Computed values

hcp La (P63/mmc); AM05; volume 35 Å³ per atom; vs lab value: La (Fm-3m): volume = 37.03 Å³/atom (diffraction)
ZrO2 (P42/nmc), +3% uniaxial strain along [110]; GW (G0W0@LDA); calculated electronic band gap 5.4 eV; vs lab value: unstrained ZrO2 (tetragonal, P42/nmc): band gap = 5.8 eV
hcp Hf (P63/mmc); DFT-PBEsol; N(E) within ~0.2 eV of EF 0.794 states/eV per atom; Fermi velocity averaged over the Fermi surface 3.542 10⁵ m/s; polycrystalline shear modulus in the Voigt-Reuss-Hill approximation 55.61 GPa; VRH Young's modulus 143.7 GPa; elastic stiffness c11 189.4 GPa; elastic stiffness c12 76.51 GPa; vs lab value: shear modulus = 55.8 GPa (single crystal, Hill average of measured single-crystal constants), Young's modulus = 141 GPa (hcp), C11 = 181.1 GPa (single crystal, 298 K), C12 = 77.2 GPa (α, hcp, single crystal, 298 K, adiabatic)
pyrite-type MgSe₂; DFT-PBEsol; effective mass of electrons 0.61 m_0
fluorite-type PtAl2 (Fm-3m); DFT-PBE; volume 18 Å³ per atom; vs lab value: volume = 17.20 Å³/atom (diffraction)
rhombohedral antimony (R3̄m), (0001)-plane biaxial strain: +1%; DFT-PBEsol; intraband plasma frequency ωp (E ∥ c) 2.025 eV; ρ × λ parallel to the c axis 92.42 10⁻¹⁶ Ω m²; strain-induced change in total energy 1.833 meV atom⁻¹; mean biaxial stress (tension positive) 0.961 GPa
half-Heusler ScPdSb (F-43m); DFT (LDA); volume 20 Å³ per atom
hafnium nickel tin germanide Hf₄Ni₄SnGe₃ (P4̄3m); DFT-PBEsol; calculated electronic band gap 0.5 eV
ordered Ga₀.₅Al₀.₅Sb (P4̄m2); DFT (LDA); mh* (harmonic average over directions) 0.079 m_0
YPtSb (F-43m), at 2 GPa; DFT-PBEsol; lowest optical-branch frequency at the BZ center (negative for an imaginary mode) 138.0 cm^-1; average lattice thermal conductivity at 300 K 6.320 W/mK; isotopically pure lattice thermal conductivity κ_pure at 300 K, averaged over x, y and z 6.348 W/mK
TaSiAs (P4/nmm); DFT-r2SCAN; N(E) within ~0.2 eV of EF 0.240 states/eV per atom
Hf₂CN (P3̄m1); DFT-PBEsol; resistivity ρ at 300 K 24 μΩ·cm